Simulation summary

HSE06 gives N-phase sodium niobate a theoretical direct gap E<sub>g</sub>^dir of 4.30 eV. In the lab, NaNbO3 (Pbcm) shows a smallest direct gap of 4.45 eV (295 K, spectroscopic ellipsometry).

PBEsol gives rock-salt ScS (space group Fm-3m) a phonon-limited electrical resistivity at 300 K in the lowest-resistivity direction of 24.64 μΩ·cm, a resistivity anisotropy ρ<sub>max</sub>/ρ<sub>min</sub> of 1.00, a phonon contribution to the electrical resistivity at 77 K (Ziman formula) of 3.78 μΩ·cm, a phonon-limited TCR at 300 K of 0.364 % per K, a Drude relaxation time at 300 K of 4.3 fs and an unscreened plasma energy ħω_p calculated with the PBEsol functional of 6.81 eV.